First-principles data

With HSE06 hybrid DFT, we obtain for Ba2Mo2PO5 in P4/mmm (remark: without LO-TO splitting) a maximum zone-center phonon frequency (no LO-TO splitting) of 491 cm-1. With PET-MAD-S 1.6+D3(BJ) (machine-learned potential), we obtain for C$_3$H$_5$N$_3$O$_4$ in Cc, No. 9 (at 6 GPa) (remark: without LO-TO splitting) a maximum zone-center phonon frequency (no LO-TO splitting) of 3391 cm-1. In the lab, C3H5N3O4 (Cc) at ambient pressure shows a highest zone-centre phonon of 3142 cm⁻¹ (infrared). With PET-OMat-S (machine-learned potential), we obtain for La$_3$Ni$_2$N$_6$ in I4/mmm, No. 139 (remark: without LO-TO splitting) a maximum zone-center phonon frequency (no LO-TO splitting) of 586 cm-1. Calculations on Cs$_3$Cl$_2$Br in P-3m1, No. 164 with DFT (PBEsol) (remark: without LO-TO splitting) yield a maximum zone-center phonon frequency (no LO-TO splitting) of 135 cm-1. Calculations on Pd$_9$NiAg$_2$ in P4/mmm, No. 123 with PET-OMat-S (machine-learned potential) (remark: without LO-TO splitting) yield a maximum zone-center phonon frequency (no LO-TO splitting) of 212 cm-1. Calculations on Hf$_2$OsAl$_3$ in P6$_3$/mmc, No. 194 with MACE-MPA-0 (machine-learned potential) (remark: without LO-TO splitting) yield a maximum zone-center phonon frequency (no LO-TO splitting) of 425 cm-1. With PET-OMat-S (machine-learned potential), we obtain for HfZrSi$_2$C$_4$ in P3m1, No. 156 (remark: without LO-TO splitting) a maximum zone-center phonon frequency (no LO-TO splitting) of 834 cm-1. With SevenNet-l3i5 (machine-learned potential), we obtain for Na$_3$Mg$_4$Y in P4/mmm, No. 123 (remark: without LO-TO splitting) a maximum zone-center phonon frequency (no LO-TO splitting) of 170 cm-1. With PET-OMat-S (machine-learned potential), we obtain for Au$_6$In$_2$SnSb in P-6m2, No. 187 (remark: without LO-TO splitting) a maximum zone-center phonon frequency (no LO-TO splitting) of 149 cm-1. Calculations on Mg4Hf4Cu3AgAu4 in P-43m with PET-MAD-S 1.6 (machine-learned potential) (remark: without LO-TO splitting) yield a maximum zone-center phonon frequency (no LO-TO splitting) of 264 cm-1. With SevenNet-0 (machine-learned potential), we obtain for Ga$_3$Al$_2$N$_4$P in Cm, No. 8 (remark: without LO-TO splitting) a maximum zone-center phonon frequency (no LO-TO splitting) of 604 cm-1. Calculations on TiAg2Al in P4/mmm (on the lattice of TiCu2Al) with HSE06 hybrid DFT (remark: without LO-TO splitting) yield a maximum zone-center phonon frequency (no LO-TO splitting) of 346 cm-1. Calculations on La$_2$Ni$_4$ZnTl$_3$ in P-4m2, No. 115 with MACE-MPA-0 (machine-learned potential) (remark: without LO-TO splitting) yield a maximum zone-center phonon frequency (no LO-TO splitting) of 222 cm-1. With SevenNet-0 (machine-learned potential), we obtain for SnGe3Te4 in R-3m (remark: without LO-TO splitting) a maximum zone-center phonon frequency (no LO-TO splitting) of 162 cm-1. With DFT (PBEsol), we obtain for alpha-NbO2 in I41/a (remark: without LO-TO splitting) a maximum zone-center phonon frequency (no LO-TO splitting) of 747 cm-1. With PET-OMat-S (machine-learned potential), we obtain for CaGd$_2$NiO$_5$ in Immm, No. 71 (remark: without LO-TO splitting) a maximum zone-center phonon frequency (no LO-TO splitting) of 790 cm-1. Calculations on CuAl$_3$P$_2$S$_2$ in P-4m2, No. 115 with MACE-MPA-0 (machine-learned potential) (remark: without LO-TO splitting) yield a maximum zone-center phonon frequency (no LO-TO splitting) of 446 cm-1. With DFT (PBEsol), we obtain for Ta$_2$Nb$_3$Ag in Cmmm, No. 65 (remark: without LO-TO splitting) a maximum zone-center phonon frequency (no LO-TO splitting) of 212 cm-1. Calculations on In$_2$NiAu$_3$Sn$_3$ in P3m1, No. 156 with DFT (PBEsol) (remark: without LO-TO splitting) yield a maximum zone-center phonon frequency (no LO-TO splitting) of 179 cm-1. Calculations on ScIn3C3 in P63/mmc with PET-OMat-S (machine-learned potential) (remark: without LO-TO splitting) yield a maximum zone-center phonon frequency (no LO-TO splitting) of 597 cm-1. Calculations on Co$_2$NiCu$_2$ in C2/m, No. 12 with EAM (force field) (remark: without LO-TO splitting) yield a maximum zone-center phonon frequency (no LO-TO splitting) of 294 cm-1. With PET-OMat-S (machine-learned potential), we obtain for Mn$_6$PdPt$_3$Ni$_4$ in P1, No. 1 (remark: not the ground state; without LO-TO splitting) a maximum zone-center phonon frequency (no LO-TO splitting) of 266 cm-1. With MACE-MPA-0 (machine-learned potential), we obtain for Pt$_4$Cd$_3$Al in I4/mmm, No. 139 (remark: without LO-TO splitting) a maximum zone-center phonon frequency (no LO-TO splitting) of 237 cm-1. With SevenNet-l3i5 (machine-learned potential), we obtain for Al$_4$GeO$_4$ in Cmc2$_1$, No. 36 (remark: without LO-TO splitting) a maximum zone-center phonon frequency (no LO-TO splitting) of 792 cm-1.